First-principles data

With r2SCAN+D3(BJ)-ATM, we obtain for BiTaS4 (space group Cm) (remark: doubtful) an electronic density of states near the Fermi level (within about 0.4 eV) of 0.159 states/eV per atom.
With PBEsol, we obtain for ZrGa3 (space group I4/mmm, no. 139) an electronic density of states near the Fermi level (within about 0.4 eV) of 0.292 states/eV per atom.
Calculations on a 2D sheet of VAsBr (space group P3m1, no. 156) (1-layer slab) with LDA yield an electronic density of states near the Fermi level (within about 0.2 eV) of 1.115 states/eV per atom, a spin polarization near the Fermi level of 51.22 % and a largest atomic spin magnetic moment of 0.655 μ_B.
Experimentally, In2O3 (Ia-3) has an electron affinity of 4.5 eV. Calculations on the (0001) surface of corundum-type In2O3 (space group R-3c) (9.7 Å film) with PBEsol yield an EA of 5.2 eV.
Calculations on a (010)-oriented CoNi2Al2 surface (space group Imm2, no. 44) (slab thickness = 7.0 Å) with PBE yield an average nearest-neighbor distance ⟨dNN⟩ of 2.418 Å, a slab thickness between the outermost nuclei of 5.486 Å and a minimum interatomic distance of 2.364 Å.
In experiments on Mg0.5Zn0.5O (alloy), the band gap is 4.5 eV (film). Calculations on Mg_i^× in ordered Mg0.5Zn0.5O (space group P3m1, no. 156) (32-site supercell) with HSE06@PBE yield a calculated largest Eg near the Fermi energy of 2.103 eV and a calculated HOMO-LUMO energy gap ΔEHL of 1.305 eV.
With PBE, we obtain for a (111)-oriented PdAl2 surface (space group Fm-3m, no. 225) (slab thickness = 17.2 Å) an electronic density of states near the Fermi level (within about 0.2 eV) of 0.393 states/eV per atom.
Calculations on CoCu (space group P4/mmm, no. 123) with AM05 yield an electronic density of states near the Fermi level (within about 0.4 eV) of 1.119 states/eV per atom, a spin polarization near the Fermi level of -69.40 % and a largest atomic spin magnetic moment of 1.695 μ_B.
With r2SCAN, we obtain for a (001)-oriented tetragonal tungsten silicide surface (slab thickness = 3.9 Å) (remark: doubtful: it includes the strain energy of another functional's geometry) an E_surf of 2.5 J/m2.
Calculations on Sn_Al in Al3V3N8 (space group R3, no. 146) (1 of 6 replaced) with SevenNet-l3i5 (machine-learned potential) yield a substitution energy of 2.8 eV.
Experimentally, SrTiO3 (I4/mcm) has a band gap of 3.22 eV (perovskite, single crystal, 8 K, photoluminescence). Calculations on antiferrodistortive strontium titanium trioxide with SCAN yield a calculated bandgap of 2.4 eV.
With LDA, we obtain for a (010)-oriented ordered In0.25Ga0.75As0.25P0.25Sb0.5 surface (space group Cm, no. 8) (slab thickness = 8.4 Å) an EA of 4.0 eV.